Simulation summary

We ran r2SCAN+rVV10 on full-Heusler GeRu$_2$V and found that its net magnetic moment is 0.2 μB/atom. We ran HSE06+D3 on TiRh (space group P4/mmm) (remark: in its own antiferromagnetic order) and found that its net magnetic moment is 0.0 μB/atom. When Heusler Ni2HfAl (space group Fm-3m) is calculated with revPBE, the net magnetic moment is 0.0 μB/atom. We ran LAK on delafossite CrO$_2$Pd (remark: in its own antiferromagnetic order) and found that its net magnetic moment is 0.0 μB/atom. We ran vdW-DF2 on layered LiO$_2$V (remark: in its own antiferromagnetic order) and found that its net magnetic moment is 0.0 μB/atom. When Cr3B4 (space group Immm) is calculated with vdW-DF3-opt2, the net magnetic moment is 0.0 μB/atom. When FeB-type LaSi (space group Pnma) is calculated with optB88-vdW, the net magnetic moment is 0.0 μB/atom. We ran LAK on C40 Si$_2$Ta (space group P6$_4$22) and found that its net magnetic moment is 0.0 μB/atom. When Be$_{12}$Ti (space group I4/mmm) is calculated with optB86b-vdW, the net magnetic moment is 0.0 μB/atom. When BCo (space group Pnma) is calculated with revPBE+D3, the net magnetic moment is 0.0 μB/atom. We ran DFT (LDA) on B2 HfRu and found that its net magnetic moment is 0.0 μB/atom. When NaO$_4$V$_2$ (space group C2/c) is calculated with revPBE, the net magnetic moment is 0.4 μB/atom. We ran B3LYP on Ba$_2$GdInSe$_5$ (space group Cmc2$_1$) (remark: in its own antiferromagnetic order) and found that its net magnetic moment is 0.0 μB/atom. We ran optB88-vdW on GdFe3(BO3)4 (space group R32) (remark: in its own antiferromagnetic order) and found that its net magnetic moment is 0.0 μB/atom. When C15 Cr$_2$Nb (space group Fd$\bar{3}$m) is calculated with r2SCAN+rVV10, the net magnetic moment is 0.0 μB/atom. As measured, InSc3 (P63/mmc) has a saturation moment per atom of 0.0338 μB. We ran optB86b-vdW on hexagonal InSc$_3$ and found that its net magnetic moment is 0.3 μB/atom. We ran BLYP on Eu3Sb4S9 (space group Pnma) (remark: it relaxed far from the starting structure) and found that its net magnetic moment is 1.3 μB/atom. We ran DFT-PBE on K$_2$Mn(SO$_4$)$_2$·2H$_2$O (space group P$\bar{1}$) (remark: in its own antiferromagnetic order) and found that its net magnetic moment is 0.0 μB/atom. Experimentally, Co2SiTi (Fm-3m) has a saturation moment per atom of 0.4725 μB (polycrystal, 2 K, SQUID-VSM saturation magnetization). When full-Heusler Co$_2$SiTi is calculated with vdW-DF3-opt2, the net magnetic moment is 0.5 μB/atom. We ran rev-vdW-DF2 on CsCl-type GaRu and found that its net magnetic moment is 0.0 μB/atom. We ran BEEF-vdW on B2 HoRh (remark: 4f moments left out) and found that its net magnetic moment is 0.0 μB/atom. When EuKS$_4$Si (space group P2$_1$) is calculated with r2SCAN+rVV10, the net magnetic moment is 0.9 μB/atom. We ran HSEsol on NU (space group Fm$\bar{3}$m) and found that its net magnetic moment is 0.1 μB/atom. We ran MS2 on rhombohedral F$_3$Ti and found that its net magnetic moment is 0.2 μB/atom.